β1-K2UF6, Ca incorporated on the K sublattice, x_Ca = 16.7%; r²SCAN-L; net spin moment of the cell: 7 μB; largest spin moment on one atom: 2.286 μB
La8Ge3Se5 [R-3m], neutral Se vacancy (site 3 of 3), 32-atom cell, from the pure elements; r²SCAN+SOC (remark: doubtful: it includes the strain energy of another functional's geometry); formation energy: 5.1 eV
rhombohedral TiV3O6 [R3, rhombohedral]; SevenNet-l3i5 (machine-learned potential); transverse speed of sound in a polycrystal: 2.790 km/s; elastic Debye temperature: 426.1 K
(10-10) hexagonal Nb6FeAs2 surface [P-62m, hexagonal], t_film = 12.2 Å; HSE06; work function: 4.1 eV
tetragonal Mg6In2N [P4/mmm, tetragonal]; r²SCAN+D3(BJ); density of states within about 0.4 eV of the Fermi level: 0.287 states/eV per atom
ScNi4As2 [P42/mnm], (001) surface, 9.3 Å film; r²SCAN+SOC; work function: 4.5 eV
orthorhombic LiAlSe2 [Pna2_1, orthorhombic], neutral missing Al atom, 32 atoms/cell; r²SCAN; calculated gap between filled and empty levels: 0.393 eV
monoclinic Y4Hf2AsP5 [C2/m, monoclinic]; r²SCAN; density: 6.166 g/cm³; mean distance to the nearest neighbour: 2.737 Å; lattice constant a: 20.43 Å; lattice constant b: 3.899 Å; lattice constant c: 6.754 Å; β of the conventional cell: 109.3 °
rhombohedral KScIn2Br6 [R3, rhombohedral], neutral missing In atom (site 1 of 2), 30-atom cell, chemical potentials of the pure elements; r²SCAN; formation energy: 1.6 eV
cubic ZrRuRhGa [F-43m, cubic]; HSE06; density of states within about 0.2 eV of the Fermi level: 0.046 states/eV per atom
(10-10) hexagonal CaMgIn surface [P-62m, hexagonal], t_film = 6.9 Å; HSE06 (remark: doubtful: it includes the strain energy of another functional's geometry); surface energy: 0.9 J/m²
(11-20) rhombohedral BaPd2Au surface [R-3m, rhombohedral], t_film = 11.6 Å; HSE06 (remark: doubtful: it includes the strain energy of another functional's geometry); surface energy: 0.8 J/m²
(110) orthorhombic ScTaCo2Bi2 surface [Pmn2_1, orthorhombic], t_film = 7.7 Å; PBEsol; work function: 3.8 eV
(100) monoclinic LaZrNbN3 surface [P2_1/m, monoclinic], t_film = 11.2 Å; mBEEF; work function: 3.0 eV
tetragonal Nb2Rh3Zn [P4/mmm, tetragonal]; r²SCAN+SOC (remark: doubtful: it includes the strain energy of another functional's geometry); formation energy: -0.5 eV per atom
Mg3HgZn4Te8 [P3m1], neutral Zn-on-Mg antisite (site 2 of 3), 48-atom cell, from the pure elements; SevenNet-0 (machine-learned potential); formation energy: 0.8 eV
(101) tetragonal Ti2Ru3Ga surface [P4/mmm, tetragonal], t_film = 11.5 Å; optPBE-vdW; work function: 3.9 eV
monoclinic Zn3Cd2HgTe6 [Cm, monoclinic]; PBEsol; formation energy: -0.3 eV per atom
Ce2Ni2Sn [Immm]; PBEsol; lattice constant a: 4.386 Å; lattice constant b: 5.764 Å; lattice constant c: 7.711 Å; density: 8.796 g/cm³; mean distance to the nearest neighbour: 2.681 Å; shortest distance between two atoms: 2.474 Å; vs expt.: a = 4.381, b = 5.728, c = 8.57 Å (orthorhombic W2CoB2-type, 300 K, powder X-ray diffraction, on the paper's own axes)
(100) orthorhombic Au2Zn2Al surface [Cmc2_1, orthorhombic], t_film = 8.7 Å; PBEsol; surface energy: 1.1 J/m²
(0001) hexagonal EuHg3 surface [P6_3/mmc, hexagonal], t_film = 7.6 Å; PBEsol (remark: not the ground state); surface energy: 0.7 J/m²
Ca3IrAl3Si2 [P-62m], (10-10) surface, 17.8 Å film; rVV10; surface energy: 1.1 J/m²
β′-MoO3 [P2_1/c, monoclinic]; r²SCAN+rVV10 (remark: doubtful: it includes the strain energy of another functional's geometry); formation energy: -2.1 eV per atom; vs expt.: MoO3 (Pnma): formation enthalpy -755 kJ/mol (298 K)
(11-20) trigonal CsScCdBr6 surface [P312, trigonal], t_film = 7.0 Å; HSE06; calculated band gap: 4.6 eV
Bi2Te2O7 [C2/m]; MVS; calculated band gap: 3.2 eV
tetragonal Hf2AgCu [P4mm, tetragonal], neutral B interstitial defect, 32-atom cell, chemical potentials of the pure elements; PBEsol; formation energy: 0.6 eV
Ba3W2O9 [R-3c]; AM05 (remark: doubtful: it includes the strain energy of another functional's geometry); formation energy: -2.9 eV per atom
orthorhombic TaIr5 [Cmmm, orthorhombic], neutral missing Ir atom (site 2 of 3), Ta-rich limit, 36-atom supercell; N12 (remark: doubtful: it includes the strain energy of another functional's geometry); formation energy: 2.2 eV
tetragonal YPt3Ga4 [P4/mmm, tetragonal], neutral missing Pt atom (8-fold site), 32-atom cell, chemical potentials of the pure elements; PBEsol; formation energy: 2.0 eV
monoclinic Ga5Al3P5As3 [Pm, monoclinic], Se incorporated on the P sublattice (site 5 of 5), 1-in-10 replacement; r²SCAN+D4; substitution energy: 0.5 eV
monoclinic Sc6GeS5 [C2/m, monoclinic], Se incorporated on the S sublattice (site 3 of 3), 1-in-20 replacement; LDA; density of states within about 0.4 eV of the Fermi level: 0.463 states/eV per atom
(11-20) hexagonal Co4PdNi surface [P-6m2, hexagonal], t_film = 5.1 Å; HSE06 (remark: doubtful); spin polarisation near the Fermi level: 26.92 %